Calculated properties

* barium iron niobate (Ba2FeNbO6) (Amm2), +1.6% biaxial strain in the (001) plane: r²SCAN magnetization M 0.47 Bohr magnetons per atom
* NbMo2ReS8 (P3m1): rev-vdW-DF2 cell parameter a 3.221 angstrom, cell parameter along the c axis 24.13 angstrom, density ρ 5.572 g/cm3, average nearest-neighbor distance 2.423 angstrom, min. Re–1NN distance 2.391 angstrom, longest Re–X distance (X = first-shell neighbor) 2.403 angstrom
* WP (P-6m2): GGA-PBE formation energy from the elements -0.41 eV per atom
* AgSnF6 (P-1), -1.5% biaxial strain in the (001) plane: SevenNet-l3i5 (machine-learned potential) (remark: doubtful: it relaxed to a cell whose proportions differ from the given one's by over 8%) E(ε) − E(0) 0.365 meV/atom, ⟨σ_∥⟩ (tension positive) -0.257 GPa
* HfTi3O8 (C2/m), +1.6% uniaxial strain along [001], other dimensions held: GFN1-xTB (tight binding) direction-averaged hole mass m_h (harmonic mean) 0.827 mₑ, E(ε) − E(0) 1.445 meV/atom, uniaxial stress (+ tensile, − compressive) 2.985 GPa
* B2 FeCo: GGA-PBEsol magnetization M 2.23 Bohr magnetons per atom [measured: saturation moment per atom = 2.4 μB (nearly complete atomic order)]
* manganese(II) fluoride (MnF2), freestanding sheet: r²SCAN lowest optical-branch frequency at the BZ center (negative for an imaginary mode) 258.8 cm^-1
* TbAl4 (Imma), -3% biaxial strain in the (001) plane, other dimensions held: GGA-PBEsol density of electronic states g(E) within roughly 0.2 eV on either side of the Fermi level 1.547 states/eV per atom, spin polarization near E_F -85.01 %, largest on-site spin moment 5.911 μB, E(ε) − E(0) 19.20 meV/atom, ⟨σ_∥⟩ (tension positive) -6.082 GPa
* Ga2TeSe (P-6m2): PET-MAD-S 1.6+D3(BJ) (machine-learned potential) mean atomic volume 27.2 Å^3/atom
* W2Al (P42/mnm), +1% biaxial strain in the (110) plane: AM05 theoretical bandgap energy 0.00 eV
* NaGeI3 (P21/m): GGA-PBEsol (remark: doubtful: it relaxed to a cell whose proportions differ from the given one's by over 8%) direction-averaged hole mass m_h (harmonic mean) 0.613 mₑ
* silver selenide (Ag2Se) (Fm-3m): r²SCAN mean atomic volume 21.8 Å^3/atom [measured: Ag2Se (P212121): volume = 19.86 Å³/atom (290 K, diffraction)]
* rhombohedral molybdenum disulfide: HSE theoretical E_g^dir 2.259 eV
* Sn3Si5Ge8 (Cm), Cm order with 54% unlike pairs: PET-OMat-S (machine-learned potential) mean atomic volume 24.6 Å^3/atom
* Sr2TiNbO6 (P4/mmm), +0.8% uniaxial strain along [110]: PET-MAD-S 1.6 (machine-learned potential) E(ε) − E(0) 0.610 meV/atom, uniaxial stress (+ tensile, − compressive) 1.928 GPa
* chromium disulfide (CrS2) (Fd-3m): GGA-PBEsol density of electronic states g(E) within roughly 0.4 eV on either side of the Fermi level 0.680 states/eV per atom, spin polarization near E_F 76.91 %, largest on-site spin moment 2.225 μB
* Lu6AuHg (Pm-3): AM05 density of electronic states g(E) within roughly 0.2 eV on either side of the Fermi level 1.247 states/eV per atom
* Cs4PbCl6 (R-3c), -0.8% biaxial strain in the (11-20) plane: GGA-PBE lattice strain Δd/d_0 of the (11-20) planes 0.737 %
* TaNbC2 (R-3m), +3.6% biaxial strain in the (0001) plane: GGA-PBEsol mean atomic volume 11.5 Å^3/atom
* VWCrN3 (P3m1): MACE-MPA-0 (machine-learned potential) incompressibility 290 GPa
* CoNi2Cu3 (Pmmm), -1% uniaxial strain along [010]: GGA-PBE longest Cu–X distance (X = first-shell neighbor) 2.620 angstrom, mean strain normal to the load axis 0.412 %
* HfSnO4 (P4/mmm): r²SCAN lowest optical-branch frequency at the BZ center (negative for an imaginary mode) -347.6 cm^-1, mean electronic dielectric constant ε_∞ 4.986, polarization-averaged long-wavelength refractive index 2.233
* MoTe4Br, freestanding sheet, -1% uniaxial strain in its plane, at right angles to a shortest lattice vector: r²SCAN (remark: without LO-TO splitting) highest Γ-point phonon frequency 279 cm^-1
* Zn2NBr (P3m1): r2SCAN+D4 mean atomic volume 17.6 Å^3/atom